[r²SCAN] ZrTiO4 in P21/m, at 3 GPa (remark: doubtful: the cell's symmetry or starting geometry may have kept it from a lower structure): lattice parameter a = 6.247 angstrom, b-axis lattice constant = 3.666 angstrom, lattice constant c = 6.589 angstrom, calculated density = 5.176 g/cm³, average nearest-neighbour interatomic distance = 1.907 angstrom, min. Ti–1NN distance = 1.770 angstrom [measured: ZrTiO4 (orthorhombic, Pbcn) at ambient pressure: density = 5.15 g/cm³ (theoretical density from unit cell)]
[DFT-LDA] YCd₄PO₄ in P4/mmm, under biaxial strain of +1.6% in the (001) plane (remark: doubtful: the k-mesh, or the interpolation on it, may be too coarse): density of states at the Fermi energy = 0.013 states/eV per atom
[HSE06@PBE] YAlO3 in Cc: theoretical Eg = 5.34 eV
[GGA-PBEsol] RbH₈InN₄ in P4/n: ΔEf = -0.35 eV/atom
[PET-OMat-S+D3(BJ) (machine-learned potential)] HfSnS3Se in P3m1: atomic volume = 23.0 Å³/atom
[GGA-PBEsol] SnGe₃O₈ in Immm: longest center-to-vertex distance in the O coordination polyhedron = 2.029 angstrom
[GGA-PBE] KLuS₂ in R-3m, pressure: 1 GPa: lattice parameter a = 3.950 angstrom, lattice constant c = 21.89 angstrom, calculated density = 4.685 g/cm³, average nearest-neighbour interatomic distance = 2.822 angstrom, min. Lu–1NN distance = 2.710 angstrom, longest center-to-vertex distance in the Lu coordination polyhedron = 2.710 angstrom [measured: KLuS2 (α-NaFeO2 type, R-3m) at ambient pressure: a = 3.947, c = 21.79 Å (X-ray diffraction)]
[WC] HfMoO₄ in Pc (remark: doubtful: it includes the strain energy of another functional's geometry): ΔEf = -2.64 eV/atom
[SCAN] HfTiGe₂ in Pmmn (remark: doubtful: it includes the strain energy of another functional's geometry): ΔEf = -0.53 eV/atom
[GGA-PBE] CoCl₂, free-standing 2D crystal: lattice parameter a = 3.551 angstrom, average nearest-neighbour interatomic distance = 2.441 angstrom, z_max − z_min of the atomic positions = 2.649 angstrom, min. Cl–1NN distance = 2.441 angstrom, longest center-to-vertex distance in the Cl coordination polyhedron = 2.441 angstrom
[DFT-LDA] Bi₂Te₂Se in R-3m, under biaxial strain of -1.5% in the (0001) plane: wavenumber of the lowest-lying optical phonon at the Brillouin zone centre (negative if imaginary) = 43.14 cm⁻¹
[GGA-PBEsol] Cr₂OSI₂ in Pmm2: largest local magnetic moment (spin contribution) = 3.357 μB
[GGA-PBEsol] Al₂PAs in R3m, under biaxial strain of -0.5% in the (0001) plane: static dielectric constant κ = 11.0
[GGA-PBEsol] RuMn₃Se₈ in R-3: magnetization M = 0.26 μB per atom
[PET-OMat-S (machine-learned potential)] Ba₂CeCrS₆ in P4/mmm: Hill-averaged shear modulus GH = 22.04 GPa, E_VRH = 57.94 GPa, elastic stiffness constant C11 = 97.49 GPa, elastic stiffness constant C12 = 29.04 GPa, elastic stiffness constant C13 = 24.74 GPa, elastic stiffness constant C33 = 117.8 GPa
[PET-OMat-S (machine-learned potential)] hcp Cd in P63/mmc, at 4 GPa: atomic volume = 20.9 Å³/atom [measured: Cd (P63/mmc) at ambient pressure: volume = 21.59 Å³/atom (diffraction)]
[vdW-DF-C09] wurtzite GaP, +2.4% [11-20] uniaxial strain: energy relative to the unstrained structure = 4.753 meV/atom, uniaxial stress σ (positive in tension) = 2.998 GPa
[SCAN] FeYAsS in P4/nmm, spin-unpolarized (remark: doubtful: it includes the strain energy of another functional's geometry): relative energy vs. the run started from ferromagnetic order = 412.6 meV per Fe atom
[r2SCAN+rVV10] ZrTiSn₂Se₈ in P2/m (remark: doubtful: it includes the strain energy of another functional's geometry): ΔEf = -0.87 eV/atom
[rev-vdW-DF2] CuSn₃O₄ in P4mm, under biaxial strain of +2% in the (001) plane: atomic volume = 17.0 Å³/atom
[GGA-PBEsol] Zr₄GeP₇ in Pm: atomic volume = 16.5 Å³/atom
[r2SCAN+D3(BJ)] MoSTe in R3m, +1% uniaxial strain along [1-100]: theoretical direct gap Eg,dir = 1.463 eV
[RPBE] cubic K2SnBr6 in Fm-3m, -1.5% biaxial strain in the (110) plane: atomic volume = 36.1 Å³/atom
[HSE] MnPSe₃ in R-3, pressure: 2 GPa: theoretical Eg = 2.01 eV [measured: MnPSe3 (R-3) at ambient pressure: band gap = 2.5 eV]